First-principles data

| Formula | Symmetry | measured | Functional | Volume [Å³ per atom] |
|---|---|---|---|---|
| HfMn$_{2}$Si$_{2}$ (hafnium manganese silicide) | I4/mmm, No. 139 | - | r2SCAN | 14.2 |
| LaPrGd$_{2}$Cu$_{2}$TiO$_{10}$ | P2$_{1}$, No. 4 | - | r2SCAN+U | 12.6 |
| NdHf3S6 | I41/amd | - | r2SCAN+rVV10 | 22.1 |
| LiBe$_{3}$B$_{4}$N | P$\bar{6}$m2, No. 187 | - | r2SCAN | 7.7 |
| stannite Cu$_{2}$ZnGeTe$_{4}$ | - | - | r2SCAN+rVV10 | 26.8 |
| 24R-carborundum | - | volume 10.37 Å³/atom (24-layer polytype, diffraction) | r2SCAN | 10.3 |
| C15 TaV$_{2}$ | - | volume 15.29 Å³/atom (diffraction) | r2SCAN | 14.9 |
| CaMgTaN$_{3}$ (calcium magnesium tantalum nitride) | Cc, No. 9 | - | r2SCANh | 14.7 |
| NbSbO$_{5}$ | C2/m, No. 12 | - | HSE06 | 13.6 |
| K2AgGaH6 | Fm-3m | - | r2SCAN+rVV10 | 11.8 |
| Ca$_{3}$ReN$_{3}$ (calcium rhenium nitride) | P6$_{3}$/m, No. 176 | - | r2SCAN | 17.1 |
| AlHO | Cmmm, No. 65 | - | r2SCAN | 8.6 |